Calculated properties

Formula & Space group & System & Method & Remark & Result & experiment \\
\hline
PbVO$_2$ & R-3m, rhombohedral & - & LDA+U & - & magnetic moment 0.5 μB per atom & - \\
InAl2N3 & P-3m1 & - & DFT-HSE06 & - & calculated band gap 3.8 eV & - \\
InLaN & P4/nmm, tetragonal & - & WC & doubtful & density of states within about 0.2 eV of the Fermi level 0.747 states/eV per atom & - \\
InTiY$_2$N & P4/mmm, tetragonal & - & TM & - & volume 20 Å³ per atom & - \\
Zn$_2$Cd$_3$MgSe$_6$ & P3m1, trigonal & - & TM & - & calculated smallest direct gap 1.059 eV & - \\
cesium hexafluoroiodate(V) & R-3, rhombohedral & +2% biaxial strain in the (10-10) plane, other dimensions held & PET-MAD-S 1.6 (machine-learned potential) & - & energy relative to the unstrained cell 1.532 meV/atom; mean in-plane stress, positive in tension 0.603 GPa & - \\
ordered Si$_{0.5}$Ge$_{0.5}$ & P3m1, trigonal & at 4.5 GPa & DFT-PBEsol & - & lowest optical phonon at the zone centre (negative if imaginary) 55.22 cm⁻¹ & - \\
Pb$_6$S$_5$ & C2/m, monoclinic & - & PET-OMAD-S (machine-learned potential) & - & lowest optical phonon at the zone centre (negative if imaginary) 31.81 cm⁻¹ & - \\
Cu$_2$SrO$_2$ & I4$_1$/amd, tetragonal & -1% uniaxial strain along [001] & DFT-PBEsol & without LO-TO splitting & highest zone-center phonon 621 cm⁻¹ & - \\
SnCaTe$_2$ & P4/mmm, tetragonal & - & DFT-PBEsol & - & formation energy -1.0 eV per atom & - \\
AgCd2BO4 & I-42m & - & DFT-HSE06 & - & formation energy -1.3 eV per atom & - \\
PtRh$_2$Nb & P4/mmm, tetragonal & - & DFT-PBEsol & - & volume 15 Å³ per atom & - \\
CaZnO2 & P3121 & - & BEEF-vdW & - & hole mass (harmonic mean over directions) 3.445 m_e; shear modulus (Hill average) 23.40 GPa; Young's modulus (Hill average) 65.00 GPa; elastic constant C11 141.5 GPa; elastic constant C12 106.1 GPa & - \\
AuB & I4/mmm & - & DFT-r2SCAN & - & resistivity times mean free path, ρλ (in the basal plane) 7.905 10⁻¹⁶ Ω m²; resistivity times mean free path, ρλ (along c) 23.85 10⁻¹⁶ Ω m² & - \\
ordered W$_{0.5}$Mo$_{0.5}$Ru & Cmmm, orthorhombic & on the lattice of WMoPt2 & HSE12 & - & calculated band gap 0.0 eV & - \\
Nb4WC2N3 & P-6m2 & - & DFT-PBEsol & - & elastic constant C33 837.8 GPa; elastic constant C44 215.6 GPa; Poisson's ratio (Hill average) 0.243; longitudinal speed of sound in a polycrystal 8.009 km/s; transverse speed of sound in a polycrystal 4.666 km/s; elastic Debye temperature 699.6 K & - \\
ordered Cd$_{0.375}$Hg$_{0.25}$Zn$_{0.375}$S & P3m1, trigonal & at 4.5 GPa & Stillinger-Weber (force field) & - & lowest optical phonon at the zone centre (negative if imaginary) 29.70 cm⁻¹ & - \\
ordered Zn$_{0.5}$Cd$_{0.5}$SiP$_{1.5}$As$_{0.5}$ & P1, triclinic & - & r²SCAN+rVV10 & - & calculated band gap 1.6 eV & - \\
CdSiN2 & I-42d & +2.4% biaxial strain in the (001) plane, other dimensions held & DFT (LDA) & - & energy relative to the unstrained cell 17.63 meV/atom; mean in-plane stress, positive in tension 9.746 GPa & - \\
ZnCdHg2S4 & I-4 & - & PET-MAD-S 1.6 (machine-learned potential) & - & formation energy -0.6 eV per atom & - \\
Cs3Na3As2 & R-3m & - & SevenNet-l3i5 (machine-learned potential) & - & shear modulus (Hill average) 5.49 GPa; Young's modulus (Hill average) 14.35 GPa; elastic constant C11 18.00 GPa; elastic constant C12 7.48 GPa; elastic constant C13 8.70 GPa; elastic constant C33 29.07 GPa & - \\
cubic inverse perovskite SnBa$_3$N & - & - & DFT-HSE06 & - & calculated band gap 0.0 eV & - \\
indium mononitride & R3m, rhombohedral & - & DFT-r2SCAN & - & density 6.854 g/cm³; mean distance to the nearest neighbour 2.163 Å; lattice constant a 3.539 Å; lattice constant c 43.15 Å; mean distance from the In site to its 4 nearest neighbours 2.164 Å & InN (wurtzite, P63mc): density 6.88 g/cm³ (300 K) \\
ZnCd$_5$ & P-6m2, hexagonal & - & DFT-r2SCAN & - & resistivity times mean free path, ρλ (along c) 14.29 10⁻¹⁶ Ω m² & - \\
beta-V2O5 & P21/m & -1.2% biaxial strain in the (001) plane & r²SCAN+D3(BJ) & without LO-TO splitting & highest zone-center phonon 1106 cm⁻¹ & unstrained V2O5 (P21/m): highest zone-centre phonon 1017 cm⁻¹ (powder, Raman spectroscopy) \\
FeMnNi & I4mm & on the lattice of FePdNi & DFT-PBEsol & - & magnetic moment 2.2 μB per atom & - \\
AlSH & P-6m2, hexagonal & - & PET-OMat-S (machine-learned potential) & - & volume 11 Å³ per atom & - \\
GaNi$_2$Mg & P6$_3$/mmc, hexagonal & - & r²SCAN+rVV10 & - & calculated band gap 0.0 eV & - \\
half-Heusler sodium zinc antimonide & - & - & DFT-HSE06 & - & calculated smallest direct gap 0.686 eV; hole mass (harmonic mean over directions) 0.093 m_e & - \\
scandium oxysulphide & P-3m1, trigonal & +1.5% biaxial strain in the (0001) plane & DFT-PBEsol & - & energy relative to the unstrained cell 4.647 meV/atom; mean in-plane stress, positive in tension 3.840 GPa & - \\
Al$_4$CuPdSc$_2$ & Amm2, orthorhombic & on the lattice of Y2PdCuAl4 & DFT-PBEsol & - & phonon-limited resistivity at 300 K 32 μΩ cm & - \\
BiTeF & P6$_3$mc, hexagonal & - & SCAN+rVV10 & - & volume 27 Å³ per atom & - \\